Computed values

With r2SCAN+rVV10, we obtain for monoclinic Na$_2$PtO$_3$ [C2/m, monoclinic] a density of 7.25 g/cm³, an energy above competing phases of 7 meV/atom and a cohesive energy of 4.18 eV/atom. Calculations on monoclinic V$_4$O$_7$(OH) [Pm, monoclinic] with r2SCAN yield a volume of 9.2 Å³/atom. Calculations on orthorhombic NaBH$_4$ [Ama2, orthorhombic] with PBE yield a formation energy of -0.31 eV/atom. Measurements on NaBH4 (Fm-3m) find a formation enthalpy of -191.84 kJ/mol (single crystal, 298.15 K, solution calorimetry). With r2SCAN, we obtain for tetragonal Ni$_5$Be$_4$B [P4/m, tetragonal] a volume of 8.5 Å³/atom. With HSEsol, we obtain for monoclinic LiBi$_4$Br$_5$ [Cm, monoclinic] a volume of 35.3 Å³/atom. With r2SCAN+rVV10, we obtain for tetragonal Cs$_2$HgSnPo$_4$ [P4/nbm, tetragonal] a bulk modulus of 17 GPa. Calculations on orthorhombic MoReRuB [Amm2, orthorhombic] with r2SCAN yield a net magnetic moment of 0.00 μB/atom. With r2SCAN+U, we obtain for NaFe3O5 [Pnnm] a largest atomic moment of 3.95 μB, a magnetisation of 0.00 T and a lead of parallel spins over the best other order of -188 meV per magnetic atom. Calculations on orthorhombic LuYO$_2$I$_2$ [Pmma, orthorhombic] with HSE06+D3 yield a net magnetic moment of 0.00 μB/atom. With r2SCAN+rVV10, we obtain for orthorhombic Rb$_4$N$_5$(N$_3$)I$_2$ [Amm2, orthorhombic] an energy above competing phases of 81 meV/atom. Calculations on tetragonal Rb$_4$OI$_2$ [I4/mmm, tetragonal] with PBE yield a net magnetic moment of 0.00 μB/atom. With PBEsol, we obtain for monoclinic TcMnSi$_2$ [P2$_1$, monoclinic] (remark: the magnetic order is undecided) a net magnetic moment of 0.34 μB/atom. With r2SCAN+U, we obtain for triclinic Co$_4$F$_{15}$ [P1, triclinic] a net magnetic moment of 0.05 μB/atom. Calculations on tetragonal MoNi$_4$Pd$_4$ [I4/mmm, tetragonal] with PBE yield a volume of 13.4 Å³/atom. With r2SCAN+rVV10, we obtain for triclinic ordered LaI$_{2.25}$Br$_{0.75}$ [P1, triclinic] a density of 5.40 g/cm³, an energy above competing phases of 25 meV/atom and a cohesive energy of 4.03 eV/atom. With r2SCAN+rVV10, we obtain for rhombohedral Cs$_3$Au$_3$Sb$_2$ [R-3m, rhombohedral] a formation energy of -0.55 eV/atom. With r2SCAN+rVV10, we obtain for trigonal BeCrO$_3$H [P-3m1, trigonal] a formation energy of -2.28 eV/atom. Calculations on NiCrO3 [R-3] with r2SCAN+rVV10 yield a net magnetic moment of 0.00 μB/atom. Calculations on cubic Gd$_3$PbC [Pm-3m, cubic] with r2SCAN yield a net magnetic moment of 4.39 μB/atom. Calculations on CuBa₂TeO₆ [#139] with r2SCAN yield a calculated least direct gap of 1.21 eV. Calculations on InCl [Cmcm] (gap: HSE06, wavelength: 450, thickness: 500) with r2SCAN+rVV10 with independent particles and HSE06's gap, where absorption reaches 1 per μm (remark: by direct transitions alone, 0.40 eV above the indirect gap) yield a photon energy at which absorption reaches 1 per μm of 1.83 eV. With r2SCAN+rVV10, we obtain for βII-Li$_3$VO$_4$ a volume of 10.3 Å³/atom. Measurements on Li3VO4 (Pmn21) find a volume of 10.65 Å³/atom (diffraction). Calculations on rhombohedral NiBrCl [R3m, rhombohedral] with PBE yield a largest atomic moment of 1.44 μB, a magnetisation of 0.00 T and a lead of parallel spins over the best other order of -1 meV per magnetic atom. With r2SCAN, we obtain for CeYW2N6 [Cm] a formation energy of -1.18 eV/atom.